First-principles data

compound, space group, system, observed, theory, remark, top optical phonon [cm-1]
Ca-Y-Ag-Sn compound CaYAg2Sn2, "P-3m1, #164", -, -, DFT-HSE06, without LO-TO splitting, 194
carbon disulfide, "P42/mnm, #136", under an applied pressure of 0.5 GPa, CS2 (Cmce) at ambient pressure: highest zone-centre phonon = 1530 cm⁻¹ (ATR infrared), rVV10, without LO-TO splitting, 1482
palladium monotelluride, "Fm-3m, #225", "biaxially strained by +1.5% in the (001) plane, cell otherwise fixed", -, optB88-vdW, without LO-TO splitting, 134
Hg3STe2, "P3m1, #156", -, -, Stillinger-Weber (force field), without LO-TO splitting, 320
BaBi2O6, C2/c, -, -, SevenNet-0 (machine-learned potential), without LO-TO splitting, 549
Zr2BAs, Cmcm, -, -, DFT-PBEsol, without LO-TO splitting, 493
W-Al compound WAl3, "I4/mmm, #139", -, -, PET-OMat-S (machine-learned potential), without LO-TO splitting, 371
Ag-Sc-In-Al compound AgScInAl, "Pmmm, #47", -, -, PET-OMAD-S (machine-learned potential), without LO-TO splitting, 270
Co-Cu compound Co2Cu7, "P-31m, #162", -, -, MACE-MPA-0 (machine-learned potential), without LO-TO splitting, 214
Cu-Ni-Al compound Cu4NiAl5, "P4/mmm, #123", -, -, DFT-PBEsol, without LO-TO splitting, 366
Ba2Cd4InSi3 (barium cadmium indium silicide), "P-4m2, #115", -, -, PET-OMat-S (machine-learned potential), without LO-TO splitting, 262
C24H22N2O4, P-1, -, -, rVV10, without LO-TO splitting, 3149
La-Ni-Mn-Ga compound La2Ni3MnGa4, "P-4m2, #115", -, -, DFT-PBEsol, without LO-TO splitting, 249
Mo-Cr-Mn compound Mo2CrMn3, "R-3m, #166", -, -, DFT-r2SCAN, without LO-TO splitting, 335
Ta4CoFe3, I4/mmm, -, -, MACE-MPA-0 (machine-learned potential), without LO-TO splitting, 176
C6H12As2O8, "P-1, #2", -, -, rVV10, without LO-TO splitting, 3356
BeZnTe2 (beryllium zinc telluride), "P-4m2, #115", (001)-plane biaxial strain: +0.75%, -, DFT-PBEsol, without LO-TO splitting, 464
Mg2Be2Zn3S7 (magnesium beryllium zinc sulfide), "Cm, #8", -, -, MACE-MPA-0 (machine-learned potential), without LO-TO splitting, 527
ZnCoSr2O2Te2, "P3m1, #156", -, -, MACE-MPA-0 (machine-learned potential), without LO-TO splitting, 520
Sr2OsBiO6 (strontium osmium bismuth oxide), "R-3, #148", -, -, MACE-MPA-0 (machine-learned potential), without LO-TO splitting, 648
HfK2PoO6, "Fm-3m, #225", -, -, DFT-PBEsol, without LO-TO splitting, 784
SbScO3, R3m, -, -, DFT-PBEsol, without LO-TO splitting, 657
AlInB2P4, "I-42m, #121", -, -, DFT-PBEsol, without LO-TO splitting, 649
V4Si2CN, "P-3m1, #164", -, -, DFT-PBEsol, without LO-TO splitting, 697